Calculated properties

orthorhombic V₂O₅ (Pmmn), (100) in-plane biaxial strain of +3% by r2SCANh → calculated band gap Eg 3.10 eV; vs lab value: unstrained V2O5 (orthorhombic, Pmmn): optical gap 2.2 eV (single crystal, optical absorption edge)
Mn₂NCl (R3̄m) by HSEsol (remark: not the ground state) → calculated band gap Eg 0.00 eV
Zn4GeSiO8 (P3m1) by HSE06@PBE → calculated band gap Eg 3.84 eV
ZrHf₂GeO₈ (Cmmm) by LAK → calculated band gap Eg 3.21 eV
SrSn3 (Pm-3m) by PBE+D3(BJ) → calculated band gap Eg 0.00 eV
NbTaLiNaO₆ (R3) by PBE → calculated band gap Eg 3.21 eV
AuI (P4₂/ncm), +4.5% biaxial (001) strain at constant perpendicular cell length by PBE0 → calculated band gap Eg 3.05 eV
1T-SnSe₂ by r2SCAN → calculated band gap Eg 0.61 eV; vs lab value: band gap 0.97 eV (trigonal, indirect)
CdSnSTe (R3m), using the SnGeSTe cell parameters by LDA → calculated band gap Eg 0.00 eV
MoSb₂ (Pnnm), using the CrSb₂ cell parameters by LAK → calculated band gap Eg 0.00 eV
wurtzite ZnS, hexagonal wurtzite as starting point by r2SCAN → calculated band gap Eg 2.79 eV; vs lab value: band gap 3.91 eV (2H, 2 K, gap at Gamma)
AlGaCu₂O₄ (P6̄m2) by r2SCAN → calculated band gap Eg 1.41 eV; vs lab value: CuAl0.5Ga0.5O2 (alloy, R-3m): band gap 2.84 eV (optical absorption)
Si₂CGe (P4̄m2), +2% biaxial (001) strain at constant perpendicular cell length by LDA → calculated band gap Eg 0.00 eV
Ga₂ScN₃ (Cm) by r2SCAN → calculated band gap Eg 2.63 eV
PbSe, 2D sheet, -1% in-plane uniaxial strain perpendicular to the shortest lattice vector by HSE06 → calculated band gap Eg 1.56 eV
Sn₂Hf₂S₇Te (Cm), under 4 GPa pressure by LAK → calculated band gap Eg 0.36 eV
MoWSe₂Te₂ (P6̄m2), -2.25% biaxial (0001) strain at constant perpendicular cell length by PBE+D3(BJ) → calculated band gap Eg 0.39 eV
ordered Ge₀.₅Sn₀.₅Se₂, 2D sheet, using the HfSnSe₄ cell parameters by PW91 → calculated band gap Eg 0.17 eV
B2 RuZr (Pm3̄m) by LAK → calculated band gap Eg 0.00 eV
Ga₂In₂SSe₃ (P3m1) by SCAN → calculated band gap Eg 0.68 eV
ordered Si₂.₅Ge₀.₅N₄ (Pm), (001) in-plane biaxial strain of +4.5% by HSE06@PBE → calculated band gap Eg 4.56 eV
thiospinel Co₂CuS₄, under 1.5 GPa pressure by HSE06 → calculated band gap Eg 0.00 eV; vs lab value: Co2CuS4 (Fd-3m) at ambient pressure: band gap 0 eV (a metal, no gap)
Pb3ZrTi2O9 (P-3m1) by RPBE → calculated band gap Eg 2.16 eV
Ta₂O₅ (Pmmn), (100) in-plane biaxial strain of +3% by HSE06@PBE → calculated band gap Eg 4.42 eV; vs lab value: unstrained Ta2O5 (phase not stated): band gap 3.9 eV